Within SevenNet-l3i5 (machine-learned potential), Zr2WTiSi4 [Pm] (-2.4% [100] uniaxial strain) is found to have a volume of 16 Å³/atom.
Within MACE-MPA-0 (machine-learned potential), thortveitite (Sc2Si2O7) [C2/m] is found to have a volume of 12 Å³/atom. In the lab, Sc2Si2O7 (C2/m) shows a volume of 11.47 Å³/atom (diffraction).
Within DFT (PBEsol), Ta2O5 [Pmmn] (+2% biaxial strain in the (100) plane) is found to have a volume of 14 Å³/atom. Measurements on unstrained Ta2O5 (Pmmm) find a volume of 12.73 Å³/atom (diffraction).
Fe3Ga3N4Cl4 [Imm2] (+2.4% (001) biaxial strain) was studied in DFT (PBEsol), where its volume equals 15 Å³/atom.
PbZnSSe [Amm2] was studied in rev-vdW-DF2, where its volume equals 24 Å³/atom.
Within PBE+D3(BJ), BaCdMgTeO6 [F-43m] is found to have a volume of 13 Å³/atom.
Within DFT (PBEsol), GaInB2N4 [P2/m] is found to have a volume of 11 Å³/atom.
LaScO3 [R-3c] was studied in DFT (PBEsol), where its volume equals 13 Å³/atom. Experiment gives LaScO3 (Pnma) a volume of 13.31 Å³/atom (diffraction).
Within DFT (PBEsol), LiNbS2 [P-6m2] (-0.5% (0001) biaxial strain) is found to have a volume of 15 Å³/atom. Experimentally, unstrained LiNbS2 (P63/mmc) has a volume of 15.49 Å³/atom (diffraction).
CuCo2BiO4 [C2/m] (under 15 GPa) was studied in DFT (r2SCAN), where its volume equals 10 Å³/atom.
Within DFT (PBEsol), ordered PbS0.6Se0.4 [R-3m] is found to have a volume of 27 Å³/atom.
Within CHGNet 0.3.0 (machine-learned potential), Zn4S3Se [P3m1] (+0.5% biaxial strain in the (11-20) plane) is found to have a volume of 21 Å³/atom.
Within DFT (PBE), SrPbNb2O6 [P4/mmm] is found to have a volume of 14 Å³/atom.
rock-salt scandium nitride [Fm-3m] was studied in WC, where its volume equals 11 Å³/atom. Measurements on it find a volume of 11.39 Å³/atom (diffraction).
SnSi4Ge5 [R3m] (-1.5% biaxial strain in the (0001) plane) was studied in GFN1-xTB (tight binding), where its volume equals 24 Å³/atom.
Within DFT (PBEsol), Ti2TaW3 [P3m1] (-0.8% (0001) biaxial strain) is found to have a volume of 16 Å³/atom.
wurtzite AlP [P63mc] (+2% uniaxial strain along [1-100]) was studied in GFN1-xTB (tight binding), where its volume equals 22 Å³/atom.
ordered SnS1.75Se0.25 [P3m1] was studied in SevenNet-l3i5+D3(BJ) (machine-learned potential), where its volume equals 23 Å³/atom.
Within DFT (PBEsol), MgZn2O3 [P3m1] is found to have a volume of 12 Å³/atom.
Within DFT (r2SCAN), sodium germanate (Na2GeO3) [Cmc2_1] (+3% (001) biaxial strain) is found to have a volume of 14 Å³/atom. In the lab, unstrained Na2GeO3 (Cmc21) shows a volume of 13.83 Å³/atom (diffraction).
Mg2ZnO3 [C2/m] (-1% biaxial strain in the (001) plane) was studied in PET-MAD-S 1.6+D3(BJ) (machine-learned potential), where its volume equals 9 Å³/atom.
NbGe [F-43m] was studied in CHGNet 0.3.0 (machine-learned potential), where its volume equals 25 Å³/atom.
CuCo2AlO4 [C2/m] (+0.75% biaxial strain in the (001) plane) was studied in DFT (PBE), where its volume equals 10 Å³/atom.
Within GFN1-xTB (tight binding), 3R graphite (carbon) (-0.75% (0001) biaxial strain) is found to have a volume of 8 Å³/atom. Experimentally, unstrained C (R-3m) has a volume of 8.74 Å³/atom (diffraction).